First-principles data

[PBE] O5 W1 Zr1 in C2, chemically ordered, C2 (remark: doubtful): mean electron effective mass = 0.48 electron masses
[PBE] MnFeSe2 in P-4m2, -1.2% biaxial strain in the (001) plane: calculated band gap = 0.00 eV
[PBE] Pt6 Sn1 Zn1 in P4/mmm, +1.2% uniaxial strain parallel to [001]: density of states within about 0.2 eV of the Fermi level = 0.728 states/eV per atom, energy relative to the unstrained cell = 1.107 meV/atom, uniaxial stress, positive in tension = 1.871 GPa
[LAK] rock-salt TiN in Fm-3m: volume = 9.8 Å³ per atom [experiment: volume = 9.49 Å³/atom (diffraction)]